Computed values

| compound | space group | system | theory | volume per atom [Å^3/atom] | measured |
|---|---|---|---|---|---|
| 1T-TiSe2 | P-3m1 | - | optB86b-vdW | 21 | volume 21.80 Å³/atom (diffraction) |
| palladium gallium rhodium fluoride PdGa<sub>7</sub>Rh<sub>8</sub>F<sub>48</sub> | R-3, No. 148 | - | DFT (r2SCAN) | 12 | - |
| UHf4C5 | R-3m | - | DFT (r2SCAN) | 13 | - |
| strontium magnesium phosphide Sr<sub>2</sub>MgP<sub>2</sub> | Cmc2<sub>1</sub>, No. 36 | - | r2SCAN+rVV10 | 27 | - |
| Ag16Hg7PdGe8O32 | P1 | - | DFT (r2SCAN) | 15 | - |
| aluminum vanadium tungsten oxide AlVW<sub>2</sub>O<sub>8</sub> | P2/c, No. 13 | - | r2SCAN+U | 10 | - |
| Mg2In2Se4S | P-3m1 | - | hybrid DFT (HSE06) | 26 | - |
| iron gallium aluminum nitride FeGa<sub>7</sub>Al<sub>24</sub>N<sub>32</sub> | Cm, No. 8 | - | DFT (r2SCAN) | 11 | - |
| intermetallic ScRuSn | P-62m, No. 189 | - | DFT (r2SCAN) | 19 | - |
| LiNbO3-type ZnSnO<sub>3</sub> | - | - | r2SCANh | 11 | - |
| AlGe2Bi | I-42d | - | r2SCAN+rVV10 | 28 | - |
| indium bismuth arsenide In<sub>8</sub>BiAs<sub>7</sub> | F-43m, No. 216 | - | r2SCAN+rVV10 | 29 | - |
| BaTi2As2O | P4/mmm | - | DFT-LDA | 19 | - |
| ordered YTe<sub>0.5</sub>Se<sub>0.5</sub> | R3m, No. 160 | - | DFT (r2SCAN) | 27 | - |
| CePd2Al2 | P4/nmm | - | DFT (r2SCAN) | 19 | volume 19.09 Å³/atom (293 K, diffraction) |
| Sr4CoNbO8 | Cmmm | - | r2SCAN+rVV10 | 13 | - |
| intermetallic La<sub>3</sub>Ni<sub>4</sub>Ga<sub>7</sub> | C2/m, No. 12 | - | r2SCAN+rVV10 | 18 | - |
| CsC<sub>2</sub>N<sub>5</sub> | C2/c, No. 15 | - | DFT (r2SCAN) | 17 | - |
| magnesium iridium vanadium fluoride Mg<sub>8</sub>Ir<sub>7</sub>VF<sub>48</sub> | R-3, No. 148 | - | DFT (r2SCAN) | 12 | - |
| silver cadmium gallium telluride AgCdGaTe<sub>3</sub> | Cm, No. 8 | - | r2SCANh | 32 | - |
| iron vanadium oxide FeV<sub>2</sub>O<sub>6</sub> | C2/c, No. 15 | - | r2SCAN+U | 14 | - |
| CaZrMo(PO<sub>4</sub>)<sub>3</sub> | R3c, No. 161 | - | r2SCAN+U | 14 | - |
| TaPd2 | Immm | - | DFT (r2SCAN) | 16 | volume 15.36 Å³/atom (diffraction) |
| scandium cobalt silicide ScCoSi | P-62m, No. 189 | - | DFT (PBEsol) | 14 | - |
| chalcopyrite CuInS<sub>2</sub> | - | - | r2SCAN+rVV10 | 21 | volume 21.04 Å³/atom (diffraction) |
| Ga<sub>7</sub>Al<sub>8</sub>GeSb<sub>16</sub> | P1, No. 1 | - | HSEsol | 29 | - |
| Na<sub>2</sub>Hf(OH)<sub>6</sub> | R-3, No. 148 | - | r2SCAN+rVV10 | 9 | volume 9.84 Å³/atom (diffraction) |
| scandium magnesium oxide Sc<sub>3</sub>MgO | Pm-3m, No. 221 | - | DFT (r2SCAN) | 18 | - |
| lanthanum nitride La<sub>4</sub>N<sub>3</sub> | C2/m, No. 12 | - | r2SCAN+rVV10 | 21 | - |
| Be<sub>8</sub>Cd<sub>7</sub>SnGe<sub>16</sub>P<sub>32</sub> | I-4, No. 82 | no spin | r2SCANh | 20 | - |
| Rb<sub>3</sub>BP<sub>2</sub> | C2/c, No. 15 | - | r2SCAN+rVV10 | 32 | volume 32.33 Å³/atom (diffraction) |
| intermetallic ScMo | Fd-3m, No. 227 | - | DFT (r2SCAN) | 18 | - |